Computed values

Crystal & Space group & Case & Functional & Remark & Result & measured \\
\hline
MoVTe4 & P-6m2 & - & DFT (LDA) & doubtful: it includes the strain energy of another functional's geometry & formation energy -0.29 eV/atom & - \\
ordered In0.5Al0.5As0.75Sb0.25 & Pm & - & PET-MAD-S 1.6 (machine-learned potential) & - & volume 27.1 Å³/atom & - \\
MoCr2Sn6 & C222 & - & DFT (PBE) & - & formation energy 0.32 eV/atom & - \\
4H-stannic selenide & P6_3mc & - & PBE+D3(BJ) & - & volume 25.5 Å³/atom & SnSe2 (P-3m1): volume = 25.74 Å³/atom (diffraction) \\
Si & I-43m & at 2 GPa & DFT (PBE) & - & hole mass (harmonic mean over directions) 0.410 m_e & Si (Fd-3m) at ambient pressure: hole mass = 0.49 m_e (300 K) \\
Ca2LaTaO6 & I4/m & - & DFT (PBE) & - & mean electron effective mass 0.44 m_e & - \\
alpha-trisilicon tetranitride & - & (0001) biaxial strain, ε = +2.4% & vdW-DF-cx & doubtful: it includes the strain energy of another functional's geometry & energy relative to the unstrained cell 3.946 meV/atom & - \\
B2 AgGd & - & - & DFT (PBEsol) & doubtful & density of states within about 0.2 eV of the Fermi level 1.087 states/eV per atom; spin polarisation near the Fermi level -14.12 % & - \\
ordered GaTe0.5S0.5 & R-3m & (10-10) biaxial strain, ε = -1% & DFT (LDA) & - & density of states within about 0.2 eV of the Fermi level 0.386 states/eV per atom; mean Fermi velocity 8.487 10⁵ m/s; energy relative to the unstrained cell 1.330 meV/atom; mean in-plane stress, positive in tension -1.052 GPa & - \\
Ba3SiSe & P3m1 & - & DFT (PBE) & without LO-TO splitting & highest zone-center phonon frequency 215 cm-1 & - \\
LiFe2IO6 & P-31m & - & PBE+U & - & volume 11.1 Å³/atom & - \\
Hf8Mo4CN3 & P-3m1 & - & PET-OMAD-S (machine-learned potential) & - & formation energy -0.67 eV/atom & - \\
ordered Hf0.25Zr0.75Se2 & Cmmm & - & PET-OMat-S (machine-learned potential) & doubtful: it relaxed to a cell whose proportions differ from the given one's by over 8% & volume 23.8 Å³/atom & - \\
ordered Sr0.5Ca0.5ZrO3 & I-42m & ε_[001] = +2%, uniaxial & rigid-ion Morse (force field) & - & volume 13.9 Å³/atom & - \\
Ga2Al3Sb2As3 & Cm & - & PET-OMat-S (machine-learned potential) & - & shear modulus (Hill average) 34.63 GPa; Young's modulus (Hill average) 86.23 GPa; Poisson's ratio (Hill average) 0.245; Vickers hardness (empirical estimate) 5.229 GPa; longitudinal speed of sound in a polycrystal 4.829 km/s; transverse speed of sound in a polycrystal 2.806 km/s & - \\
NdFeSi & P4/nmm & (001) biaxial strain, ε = -4.5% & MACE-MPA-0 (machine-learned potential) & - & volume 18.6 Å³/atom & - \\
ordered Mg0.5Zn0.5O & Pc & - & DFT (PBEsol) & - & volume 11.9 Å³/atom & - \\
RhPt & R-3m & applied [1-100]–[11-20] shear of +3.6% & DFT (PBE) & - & calculated band gap 0.00 eV & - \\
W2AuAl5 & P4/mmm & at 5 GPa & DFT (PBE) & - & volume 15.2 Å³/atom & - \\
B1 yttrium monoselenide & - & (001) biaxial strain, ε = -3% & r2SCAN+rVV10 & - & volume 22.4 Å³/atom & unstrained YSe (Fm-3m): volume = 23.19 Å³/atom (diffraction) \\
sulvanite Cu3NbS4 & P-43m & +2% uniaxial strain along [001] & GW (G₀W₀@PBE) & - & calculated smallest direct gap 2.901 eV & - \\
stannite copper manganese tin selenide & I-42m & - & DFT (PBE) & - & density 5.277 g/cm³; mean distance to the nearest neighbour 2.474 Å; lattice constant a 5.806 Å; lattice constant c 11.51 Å; mean distance from the Se site to its 4 nearest neighbours 2.510 Å & density = 5.43 g/cm³ (tetragonal, X-ray density), a = 5.764 Å (tetragonal) \\
Ba2TaSnO6 & P4/mmm & - & SevenNet-l3i5 (machine-learned potential) & - & elastic constant C44 62.14 GPa; Poisson's ratio (Hill average) 0.259; longitudinal speed of sound in a polycrystal 5.220 km/s; transverse speed of sound in a polycrystal 2.977 km/s; elastic Debye temperature 395.7 K & - \\
LaScGeI2 & - & free-standing 2D crystal & SevenNet-l3i5 (machine-learned potential) & - & formation energy -1.26 eV/atom & - \\
ordered Hg0.5Zn0.5S & R3m & - & Stillinger-Weber (force field) & - & lowest optical phonon at the zone centre (negative if imaginary) 74.78 cm⁻¹ & - \\
hcp zinc metal & P6_3/mmc & - & DFT (PBE) & without LO-TO splitting & highest zone-center phonon frequency 155 cm-1 & highest zone-centre phonon = 4.57 THz (hcp, 80 K, Γ3+ mode) \\
GaAs (gallium monoarsenide) & P6_3/mmc & at 8 GPa & PBE+D3(BJ) & - & calculated band gap 0.00 eV & GaAs (phase not stated) at ambient pressure: band gap = 1.43 eV (E0 gap) \\
SrPbTi2O6 & P4/mmm & uniaxial [001] strain of -3%, laterally clamped & DFT (PBE) & - & mean electron effective mass 0.65 m_e & - \\
ordered Sn0.5Si0.5O2 & P2_1/c & at 2 GPa & DFT (PBEsol) & - & static dielectric constant 14.6 & - \\
SnC (tin monocarbide) & P6_3mc & - & DFT (r2SCAN) & - & hole mass (harmonic mean over directions) 0.222 m_e & - \\
Ta3VO10 & Amm2 & +3% shear strain between [001] and [100] & DFT (PBEsol) & doubtful & shortest distance from O to its first shell of neighbours 1.679 Å & - \\
ZrPtS4 & P2/m & (100) biaxial strain, ε = +1.5% & vdW-DF2 & - & mean electron effective mass 0.47 m_e & - \\